We ran LDA on ordered SnS1.5Se0.5 in Ima2 and found that its calculated smallest direct gap is 0.603 eV. We ran r²SCAN on ordered ZnS0.6Se0.4 in R3m and found that its calculated smallest direct gap is 1.928 eV. When Ga2YLaO6 in R32 is calculated with r²SCAN, the calculated smallest direct gap is 4.135 eV. When ordered GaP0.4As0.4Sb0.2 in Cm ((001)-plane biaxial strain: +2%) is calculated with HSE06@PBE, the calculated smallest direct gap is 1.169 eV. When α-trisilicon tetranitride ((0001)-plane biaxial strain: +1.6%) is calculated with PBE0@PBE, the calculated smallest direct gap is 6.603 eV. Measurements on unstrained Si3N4 (P31c) find an optical gap of 5.6 eV (powder, diffuse reflectance edge). We ran HSE06@PBE on monoclinic strontium zinc tungstate ((001)-plane biaxial strain: +1%) and found that its calculated smallest direct gap is 5.135 eV. When ordered Ge0.5Si0.5O2 in Cmmm is calculated with HSE03, the calculated smallest direct gap is 4.807 eV. When W2Mo2S7Se in P3m1 (+2% biaxial strain in the (0001) plane, other dimensions held) is calculated with LDA, the calculated smallest direct gap is 0.836 eV. When Ga3In9Se6TeS5 in P31m (-3% biaxial (0001) strain at constant perpendicular cell length) is calculated with PBE0@PBE, the calculated smallest direct gap is 2.473 eV. We ran revPBE on yttrium monoaluminate in R-3c (keeping the LaAlO3 lattice) and found that its calculated smallest direct gap is 4.913 eV. When MgIn2HfO6 in P-3m1 (+1.5% uniaxial strain along [11-20]) is calculated with HSE06@PBE, the calculated smallest direct gap is 2.978 eV. We ran GW (G₀W₀@LDA) on 2H-SiC in P63mc (-3% uniaxial strain along [1-100], other dimensions held) and found that its calculated smallest direct gap is 5.037 eV. Measurements on unstrained SiC (3C, F-43m) find a smallest direct gap of 6.0 eV (298 K). When SnGeSi2O8 in P1 (+1% biaxial strain in the (001) plane, other dimensions held) is calculated with HSE06@PBE, the calculated smallest direct gap is 4.899 eV. When SrLa2ZrO6 in P21/c is calculated with HSE06@PBE, the calculated smallest direct gap is 4.915 eV. When marcasite-type ruthenium ditelluride ([100] axis strained uniaxially by +2.4%) is calculated with WC (remark: doubtful: the gap is so narrow that the bands may be crossed or inverted), the calculated smallest direct gap is 0.941 eV. When Zn2HgS3 in P6_3mc is calculated with PBE+D3, the calculated smallest direct gap is 0.927 eV. We ran r²SCAN+rVV10 on GaB3N3P in P3m1 and found that its calculated smallest direct gap is 0.768 eV. We ran HSE06@PBE on Na6AsPSe8 in P-4 ((001)-plane biaxial strain: -0.75%) and found that its calculated smallest direct gap is 1.490 eV. We ran r²SCAN on wurtzite gallium monoarsenide and found that its calculated smallest direct gap is 0.966 eV. In experiments on GaAs (sphalerite, F-43m), the band gap is 1.42 eV (298 K). We ran LDA on tungsten(IV) sulfide in P6_3/mmc (+2.4% biaxial (0001) strain at constant perpendicular cell length) and found that its calculated smallest direct gap is 1.519 eV. Measurements on unstrained WS2 (P63/mmc) find a smallest direct gap of 2.0 eV (300 K, A exciton transition energy, exciton binding not added). We ran PBE+D3(BJ) on CuBaTeF in P4/nmm and found that its calculated smallest direct gap is 0.937 eV. When it is measured, the band gap is 2.3 eV. We ran PBE on monoclinic KO3Cl (sheared by +1.5% between the [100] and [010] axes) and found that its calculated smallest direct gap is 5.554 eV. Measurements on unstrained KO3Cl (P21/m) find a band gap of 8.0 eV (reflection and photoemission yield spectra). When InSc2N3 in P-3m1 is calculated with PBEsol, the calculated smallest direct gap is 2.050 eV. We ran HSE06@PBE on ordered Mg0.25Hg0.5Zn0.25Se in Pmm2 (keeping the MgHg2ZnS4 lattice) and found that its calculated smallest direct gap is 1.335 eV.